AgHfO5V (Pna21) (treated as non-magnetic) was studied in r2SCAN+U, where its cell volume per atom equals 16 Å³/atom.

Cu2V3 (I4/mmm) was studied in DFT (r2SCAN), where its cell volume per atom equals 13 Å³/atom.

Within r2SCAN+U, cobaltic fluoride (Cmmm) is found to have a cell volume per atom of 14 Å³/atom. When CoF3 (R-3c) is measured, the volume is 12.09 Å³/atom (diffraction).

Hf2Zr2Mo3Mn5 (R-3m) was studied in DFT (r2SCAN), where its cell volume per atom equals 17 Å³/atom.

Within r2SCAN+rVV10, dialuminum tritelluride (C2/m) (treated as non-magnetic) is found to have a cell volume per atom of 33 Å³/atom.

O10Pd3V2 (P42/mnm) was studied in r2SCAN+rVV10, where its cell volume per atom equals 10 Å³/atom.

CuGe2In2N5 (Cmc21) was studied in DFT (r2SCAN), where its cell volume per atom equals 13 Å³/atom.

Within r2SCAN+rVV10, Br7MoTc (P-1) is found to have a cell volume per atom of 29 Å³/atom.

NiCu6Sn (Pmmn) was studied in DFT (r2SCAN), where its cell volume per atom equals 13 Å³/atom.

As2Au2BaO8 (P-1) was studied in DFT (r2SCAN), where its cell volume per atom equals 16 Å³/atom.

Within r2SCAN+rVV10, S10Sn3Te2 (P-1) is found to have a cell volume per atom of 24 Å³/atom.

Within DFT (r2SCAN), Sc5InN4 (P63/mmc) (no spin) is found to have a cell volume per atom of 14 Å³/atom.